Calculated properties

Crystal; Space group; System; Theory; Remark; Result; experiment
Hf2W2S7Se; Pm; -; r²SCAN+D3(BJ); -; atomic volume 20.1 Å³/atom; -
rutile SnO2; -; -; DFT-LDA; -; calculated energy gap 1.30 eV; band gap = 3.5 eV (n-type electrode)
Sc2CdO4; I-4; -; GGA-PBE; doubtful; directionally averaged hole effective mass (harmonic mean) 3.995 m_0; -
Al3B5N8; P3m1; at 2 GPa; PBE+D3(BJ); -; electronic DOS in a window of about ±0.4 eV centered on the Fermi energy 0.188 states/eV per atom; -
InKBr2; P-3m1; -; GGA-PBE; -; lowest zone-center optical phonon frequency (negative if imaginary) 28.15 1/cm; -
TiCrSr2O6; Fm-3m; -; r²SCAN; -; atomic volume 11.6 Å³/atom; -
fluorite TiO2; Fm-3m; -; GGA-PBE; -; ΔH_f -2.73 eV per atom; TiO2 (rutile, P42/mnm): formation enthalpy = -944 kJ/mol (298 K)
GeSb2Se4; -; nanosheet; GGA-PBE; doubtful; IP 4.86 eV; -
Zr2SrBaO6; Amm2; -0.5% strain applied along the [001] axis; DFT-LDA; -; directionally averaged hole effective mass (harmonic mean) 1.262 m_0; -
Al8P7As; R3m; -; PET-OMAD-S (machine-learned potential); -; "G_VRH 42.11 GPa; Young's modulus (Voigt–Reuss–Hill average) 107.7 GPa; elastic constant C11 145.3 GPa; elastic constant C12 53.28 GPa; elastic constant C13 44.15 GPa; elastic constant C33 154.5 GPa"; -
PbCo6Eu12; Im-3; -; PBE+U; -; ΔH_f 0.08 eV per atom; -
Li2NaF3; I4/mmm; -; SevenNet-l3i5 (machine-learned potential); -; "G_VRH 32.47 GPa; Young's modulus (Voigt–Reuss–Hill average) 81.18 GPa; elastic constant C11 98.48 GPa; elastic constant C12 31.62 GPa; elastic constant C13 31.93 GPa; elastic constant C33 99.07 GPa"; -
La2O2Se; P-3m1; -; GGA-PBEsol; -; "lattice constant a 4.046 Å; lattice constant c 7.093 Å; density ρ 6.421 g cm⁻³; nearest-neighbor distance averaged over all atoms 2.531 Å; minimum first-shell coordination distance d_min of Se 3.102 Å; longest Se bond length in the first coordination shell 3.102 Å"; a = 4.07, c = 7.124 Å (diffraction)
cubic SrTiO3; Pm-3m; at 20 GPa; rev-vdW-DF2; -; m_e* 0.51 m_0; SrTiO3 (Pm-3m): electron mass = 1.5 mₑ (a cyclotron mass, at a low temperature, by quantum oscillations, on electron-doped single crystals)
InBiO2; P4mm; -; HSEsol; -; calculated energy gap 0.68 eV; -
Ni3PtCo3W; P-4m2; +1% strain applied along the [110] axis; CHGNet 0.3.0 (machine-learned potential); -; "strain energy 0.491 meV atom⁻¹; tension-positive uniaxial stress 1.425 GPa"; -
Ge4SSe2Te; Pm; -; DFT-LDA; doubtful; m_e* 0.23 m_0; -
CuIr; P-6m2; -; GGA-PBEsol; -; "electronic DOS in a window of about ±0.2 eV centered on the Fermi energy 1.188 states/eV per atom; ⟨v_F⟩ 3.035 10⁵ m/s"; -
Cd6SSe2Te3; P3m1; -; DFT-LDA; -; calculated energy gap 0.00 eV; -
TiZrSi2; Pmmn; -; PET-OMat-S (machine-learned potential); -; ΔH_f -0.56 eV per atom; -
CsCl-type CsF; Pm-3m; -; PBE+D3(BJ); -; calculated minimum vertical band gap 6.090 eV; -
Ge4Si3C3; R3m; -; rev-vdW-DF2; -; atomic volume 16.5 Å³/atom; -
Zr3Hf3SiN7; I4mm; -; GGA-PBE; -; atomic volume 11.6 Å³/atom; -
MoWS3Se; P3m1; biaxially strained by +1.6% in the (0001) plane; rSCAN; -; calculated energy gap 0.41 eV; -
CoCdBr4; -; nanosheet; GGA-PBEsol; -; IP 6.09 eV; -
BiAgOTe; P4/nmm; -; PET-OMAD-S (machine-learned potential); -; atomic volume 20.6 Å³/atom; -
AlN; -; sheet; HSE; -; IP 6.14 eV; -
Y4PSe3; Pm-3m; -; r²SCAN+rVV10; doubtful; electronic DOS in a window of about ±0.2 eV centered on the Fermi energy 0.457 states/eV per atom; -
NaK5Te3; P-62m; -; DFT-LDA; -; ΔH_f -0.87 eV per atom; -
WO2S; P4/mmm; -; GGA-PBE; -; ΔH_f -1.41 eV per atom; -
ZrSnO4; Cmmm; -; HSE06@PBE; -; calculated energy gap 4.04 eV; -
LiFeF3; Cmc21; +2.4% biaxial strain in the (001) plane; DFT-LDA; -; "longest F bond length in the first coordination shell 2.092 Å; lattice strain perpendicular to the (001) planes -2.100 %"; -